Computed values

W₂B [I4/mcm], under uniaxial strain of +4.5% in the [100] direction, other dimensions fixed by PBEsol -> density of electronic states g(E) within roughly 0.2 eV on either side of the Fermi level 0.598 states/eV per atom, strain energy per atom 39.87 meV per atom, uniaxial stress (+ tensile, − compressive) 21.84 GPa
In₄PSb₃ [P4̄m2] by r2SCAN+D3(BJ)-ATM (remark: doubtful: the gap is so narrow that the bands may be crossed or inverted) -> theoretical Eg 0.11 eV
Ba₂LaBiO₆ [C2/m], under uniaxial strain of -4.5% in the [010] direction, other dimensions fixed by HSE12 -> theoretical minimum vertical band gap 4.763 eV, strain energy per atom 21.75 meV per atom, uniaxial stress (+ tensile, − compressive) -9.595 GPa; vs experiment: unstrained Ba2LaBiO6 (monoclinic double perovskite, C2/m): optical gap = 1.77 eV (powder, diffuse reflectance)
Al₅N₂PAs₂ [R3m] by TASK -> electron band mass 0.23 m_0
Co₂N [Pnnm], +3.6% [001]/[100] shear strain by PBEsol+DMFT -> largest long-lived d-shell local moment in the paramagnetic state 0.275 μ_B, largest instantaneous d-electron local moment 1.543 μ_B, quasiparticle mass enhancement 1.608
Sr₈BaLaZn₂ [I4/mmm] by LDA (remark: doubtful: it includes the strain energy of another functional's geometry) -> formation energy referenced to the P4/mmm phases of Sr₄LaZn and Sr₄BaZn 24.70 meV per atom
CsRbLi₂S₂ [P4mm] by PET-OMat-S (machine-learned potential) -> frequency of the lowest Γ-point optical mode (negative values denote imaginary frequencies) 65.14 1/cm
zinc-blende SiGe, under uniaxial strain of +0.5% in the [110] direction by Tersoff (force field) -> strain energy per atom 0.242 meV per atom, uniaxial stress (+ tensile, − compressive) 0.730 GPa
Mg3PdGa2Al3 [P-62m] by vdW-DF3-opt1 -> ΔEf -0.34 eV per atom
Hf2AlSi2 [Immm], +1.6% biaxial strain in the (010) plane, other dimensions held by HSE03 -> density of electronic states g(E) within roughly 0.2 eV on either side of the Fermi level 0.368 states/eV per atom, strain energy per atom 9.449 meV per atom, mean in-plane stress (negative in compression) 5.429 GPa
Ta₃Zr₃CN₂ [P3m1] by r2SCAN+SOC -> ΔEf -1.00 eV per atom
IrSnSe [P21/c] by r2SCAN -> a 6.438 Å, b-axis lattice constant 6.377 Å, c-axis lattice parameter 6.472 Å, crystallographic density Dx 10.59 g cm⁻³, average nearest-neighbor distance ⟨dNN⟩ 2.524 Å, lattice angle β of the conventional cell 113.1 °
Mg2CdSe2Te [Cmc21] by LDA (remark: doubtful: the cell isn't fully relaxed) -> atomic volume 28.5 Å^3/atom
HfMoS3Te [P3m1] by rVV10 (remark: without LO-TO splitting) -> maximum zone-center phonon frequency (no LO-TO splitting) 330 1/cm
2H-Ag by SevenNet-l3i5 (machine-learned potential) -> atomic volume 18.1 Å^3/atom; vs experiment: volume = 17.81 Å³/atom (diffraction)
Al₄NPAs₂ [P4̄2m], +2% (001) biaxial strain by PBEsol -> atomic volume 18.7 Å^3/atom